First-principles data

| Formula | Space group | Case | Theory | Calculated band gap [eV] | experiment |
|---|---|---|---|---|---|
| SrTiO3 (strontium titanate) | Amm2 | - | revPBE | 2.06 | SrTiO3 (cubic perovskite): band gap = 3.25 eV (indirect) |
| zirconium ruthenium niobium nitride (Zr2RuNb2N5) | R3m | - | GGA-PBEsol | 0.00 | - |
| lanthanum silver oxide (LaAgO2) | P-6m2 | -3% isotropic strain within the (0001) plane | GGA-PBEsol | 0.00 | - |
| lead titanium vanadium oxide (Pb2TiVO6) | P4/mmm | - | TPSS | 0.00 | - |
| scandium gallium oxide (ScGaO3) | P63/mmc | +1.2% isotropic strain within the (11-20) plane | HSE | 4.61 | - |
| barium titanium tin oxide (Ba2TiSnO6) | Pmm2 | - | HSE | 3.32 | - |
| wurtzite mercury sulfide | P63mc | - | HSE | 0.15 | HgS (phase not stated): band gap = 2.0 eV (pigment vermilion) |
| Na2SO4 | Cmcm | - | B3LYP | 6.99 | - |
| B1 lithium bromide | - | at a pressure of 0.5 GPa | GW (G0W0 from PBE) | 7.24 | LiBr (Fm-3m) at ambient pressure: band gap = 7.6 eV |
| hafnium platinum silicide (HfPtSi2) | Pmn21 | -1.2% isotropic strain within the (001) plane | GGA-PBE | 0.00 | - |
| strontium nickel oxide (Sr3Ni2O5) | Immm | +1.2% isotropic strain within the (100) plane | vdW-DF2 | 0.00 | - |
| cobalt nickel silicide (Co3NiSi8) | Cmmm | - | revTPSS | 0.00 | - |